## trigonal K1 O8 Sc1 W2 (space group P-3m1, trigonal)
r2SCAN results
bulk modulus: 37 GPa

## orthorhombic Mg2 Mn1 O4 (space group Cmmm, orthorhombic)
r2SCAN+U results
bulk modulus: 134 GPa

## tetragonal Os2 Sb2 Sr1 (space group I4/mmm, tetragonal), spin-restricted
r2SCAN results
bulk modulus: 94 GPa

## NbWB (space group Cmcm)
PBE results
bulk modulus: 280 GPa

## orthorhombic Cr1 Ho1 O6 W1 (space group Pna21, orthorhombic)
r2SCAN+U results
bulk modulus: 187 GPa

## orthorhombic Ag1 Au1 K2 O4 (space group Amm2, orthorhombic)
r2SCAN results
bulk modulus: 36 GPa

## cubic F3 Mg3 N1 (space group Pm-3m, cubic)
PBE results
bulk modulus: 106 GPa

## cubic Nb9 Os3 Ru4 (space group Pm-3m, cubic)
PBE results
bulk modulus: 238 GPa

## CaYIr4B4 (space group F222)
r2SCAN results
bulk modulus: 199 GPa

## ZrTiIn2 (space group P4/mmm)
r2SCAN results
bulk modulus: 96 GPa

## EuNiSi3 (space group I4mm)
PBE results
bulk modulus: 101 GPa

## YPd (space group Pm-3m)
r2SCAN results
bulk modulus: 97 GPa

## ilmenite CoMnO3
r2SCAN+U results
bulk modulus: 194 GPa

## cubic BaVO3
PBE results
bulk modulus: 172 GPa

## δ-Pd2Al3 (space group P-3m1)
r2SCAN results
bulk modulus: 141 GPa

## rhombohedral Be3 Eu4 F2 Ge3 (space group R3m, rhombohedral)
r2SCAN results
bulk modulus: 66 GPa

## tetragonal Ga1 In2 Mg1 (space group P4/nmm, tetragonal)
PBE results
bulk modulus: 38 GPa

## tetragonal Si1 Ti1 Y1 (space group P4/nmm, tetragonal)
r2SCAN results
bulk modulus: 93 GPa

## trigonal Li3 Lu1 Nd2 S4 Se2 (space group P-3m1, trigonal)
r2SCAN results
bulk modulus: 46 GPa

## tetragonal Ti4 V1 W4 (space group I4/mmm, tetragonal)
r2SCAN results
bulk modulus: 184 GPa

## monoclinic H1 Na1 O1 (space group P21/m, monoclinic)
r2SCAN+rVV10 results
bulk modulus: 35 GPa

## hexagonal Cu1 Sn1 Y1 (space group P63mc, hexagonal)
r2SCAN results
bulk modulus: 84 GPa

## orthorhombic Cr1 Si2 (space group Fddd, orthorhombic)
r2SCAN results
bulk modulus: 216 GPa
experimental value: Cr1 Si2 (P6222): bulk modulus 172 GPa (single crystal)

## tetragonal Ga2 Hg1 Lu1 Zr1 (space group P4/mbm, tetragonal), spin-restricted
r2SCAN results
bulk modulus: 96 GPa